Simulation summary

Formula & Space group & Method & Average volume per atom [Å3/atom] & expt. \\
\hline
half-Heusler MnPtSn & F-43m, no. 216 & DFT-PBEsol & 19 & volume = 20.47 Å³/atom (diffraction) \\
Cs$_{2}$Ga$_{3}$ & I4/mmm, no. 139 & PET-MAD-S 1.6 (machine-learned potential) & 32 & - \\
Ca$_{2}$Ni & Pnma, no. 62 & MACE-MPA-0 (machine-learned potential) & 29 & - \\
Ba$_{3}$Bi$_{3}$In$_{2}$Sb & Cm, no. 8 & DFT (r2SCAN) & 39 & - \\
Ti3Nb2C2N3 & I4/mmm & DFT (r2SCAN) & 10 & - \\
SrCaGeO4 & Cmcm & MACE-MPA-0 (machine-learned potential) & 13 & - \\
Ga$_{2}$S$_{4}$Sr & I422, no. 97 & DFT-PBEsol & 23 & - \\
F$_{6}$IrLi & R-3, no. 148 & DFT-PBEsol & 13 & volume = 12.60 Å³/atom (diffraction) \\
Ba$_{7}$OSb$_{4}$ & C2/m, no. 12 & DFT (r2SCAN) & 43 & - \\
In$_{3}$La$_{2}$Se$_{6}$Y & C2/m, no. 12 & PET-OMAD-S (machine-learned potential) & 29 & - \\
CGa$_{2}$LaOs$_{2}$ & P4/mmm, no. 123 & hybrid DFT (HSE06) & 16 & - \\
S$_{3}$Sb$_{6}$Se$_{2}$Te$_{4}$ & Cm, no. 8 & HSE06+D3 & 29 & - \\
Gd$_{5}$LaMg$_{2}$Pt & Amm2, no. 38 & PET-OMat-S (machine-learned potential) & 30 & - \\
W6Ag & R-3 & PET-OMat-S (machine-learned potential) & 16 & - \\
SrBiF5 & C2/c & SevenNet-l3i5 (machine-learned potential) & 15 & - \\
C$_{2}$Y & Fmmm, no. 69 & MACE-MPA-0 (machine-learned potential) & 14 & C2Y (I4/mmm): volume = 13.95 Å³/atom (diffraction) \\